DFT results

At the r²SCAN+D3(BJ) level, monoclinic C18H10Br2N2O4 [P2_1/c] shows a lattice constant a of 11.83 Å, a b lattice parameter of 4.797 Å, a lattice constant c of 14.60 Å, a crystal density of 2.002 g/cm^3, a mean nearest-neighbour (NN) spacing of 1.212 Å and an angle between the a and c axes of the conventional cell of 106.9 deg. At the r2SCAN level, orthorhombic CdMg3CsAs3 [Pmm2] shows a lattice constant a of 4.470 Å, a b lattice parameter of 4.491 Å, a lattice constant c of 10.85 Å, a crystal density of 4.138 g/cm^3 and a mean nearest-neighbour (NN) spacing of 2.810 Å. According to r2SCAN, Ru4Cu [Immm] (-1.2% biaxial strain in the (001) plane) has a lattice constant a of 2.659 Å, a b lattice parameter of 3.681 Å, a lattice constant c of 13.36 Å, a crystal density of 11.88 g/cm^3, a mean nearest-neighbour (NN) spacing of 2.594 Å and a shortest Ru nearest-neighbour distance of 2.592 Å. According to r2SCAN, rhombohedral CuSc5Se6S2 [R3m] has a lattice constant a of 7.738 Å, a lattice constant c of 19.04 Å, a crystal density of 4.169 g/cm^3 and a mean nearest-neighbour (NN) spacing of 2.502 Å. According to PBEsol, tetragonal CuAlCo5 [I4mm] (under biaxial strain of +0.8% in the (001) plane) has a lattice constant a of 2.577 Å, a lattice constant c of 22.95 Å, a crystal density of 8.392 g/cm^3, a mean nearest-neighbour (NN) spacing of 2.421 Å, a shortest Al nearest-neighbour distance of 2.451 Å and a first-shell Al bond distance (max.) of 2.577 Å. At the r²SCAN+D3(BJ) level, C6H14N4O4S2 [P-1] shows a lattice constant a of 5.988 Å, a b lattice parameter of 7.355 Å, a lattice constant c of 8.391 Å, a crystal density of 1.493 g/cm^3 and a mean nearest-neighbour (NN) spacing of 1.147 Å. Measurements on it find a = 6.101, b = 7.645, c = 8.446 Å (single crystal, 300 K, single-crystal X-ray diffraction, on the paper's own axes). At the r2SCAN level, tetragonal In8Cu2AuPd [I4/mmm] (remark: doubtful: the k-mesh, or the interpolation on it, may be too coarse) shows a lattice constant a of 6.390 Å and a lattice constant c of 12.77 Å. According to PBEsol, monoclinic InNaAs [C2/m] has a lattice constant a of 10.88 Å, a b lattice parameter of 4.113 Å, a lattice constant c of 7.621 Å, a crystal density of 4.792 g/cm^3, a mean nearest-neighbour (NN) spacing of 2.805 Å and an angle between the a and c axes of the conventional cell of 120.1 deg. At the PBE level, orthorhombic Ni2V3Ge3 [Cmcm] shows a lattice constant a of 3.626 Å, a b lattice parameter of 9.786 Å and a lattice constant c of 12.38 Å. According to r2SCAN, TaNbZn4Tl2 [P4/mmm] (-0.5% biaxial strain in the (110) plane) has a lattice constant a of 4.119 Å, a lattice constant c of 16.01 Å, a crystal density of 11.54 g/cm^3, a mean nearest-neighbour (NN) spacing of 2.867 Å, a shortest Ta nearest-neighbour distance of 2.863 Å and a first-shell Ta bond distance (max.) of 2.925 Å. According to r2SCAN, TiMn2Fe5 [I4/mmm] (-3% biaxial strain in the (001) plane) (remark: doubtful) has a lattice constant a of 3.471 Å, a lattice constant c of 16.68 Å, a crystal density of 7.220 g/cm^3, a mean nearest-neighbour (NN) spacing of 2.455 Å, a shortest Mn nearest-neighbour distance of 2.457 Å and a first-shell Mn bond distance (max.) of 2.742 Å. According to r2SCAN, orthorhombic Co2TiTa [Pmmm] (ordered Pmmm structure) has a lattice constant a of 3.038 Å, a b lattice parameter of 4.297 Å, a lattice constant c of 12.83 Å, a crystal density of 10.31 g/cm^3 and a mean nearest-neighbour (NN) spacing of 2.605 Å. At the r²SCAN+rVV10 level, orthorhombic Mo3WS2Te6 [Imm2] (under biaxial strain of +0.5% in the (010) plane) shows a lattice constant a of 3.461 Å, a b lattice parameter of 28.20 Å, a lattice constant c of 5.970 Å, a crystal density of 7.418 g/cm^3, a mean nearest-neighbour (NN) spacing of 2.622 Å and a shortest Mo nearest-neighbour distance of 2.434 Å. According to HSE06+D3, C6H11NSe5 [P1] (at 2 GPa) has a lattice constant a of 6.191 Å, a b lattice parameter of 6.635 Å, a lattice constant c of 7.109 Å, a crystal density of 3.077 g/cm^3, a mean nearest-neighbour (NN) spacing of 1.266 Å and a shortest H nearest-neighbour distance of 1.040 Å. According to HSE06, tetragonal AgBa2SbO6 [I4/m] ([001] axis strained uniaxially by +1.2%) has a lattice constant a of 5.568 Å, a lattice constant c of 9.416 Å, a crystal density of 6.830 g/cm^3, a mean nearest-neighbour (NN) spacing of 2.143 Å, a shortest Ag nearest-neighbour distance of 2.001 Å and a first-shell Ag bond distance (max.) of 2.001 Å. According to PBEsol, monoclinic Mo6WNb2 [C2/m] has a lattice constant a of 13.04 Å, a b lattice parameter of 4.462 Å, a lattice constant c of 5.248 Å, a crystal density of 11.04 g/cm^3, a mean nearest-neighbour (NN) spacing of 2.723 Å and an angle between the a and c axes of the conventional cell of 111.4 deg.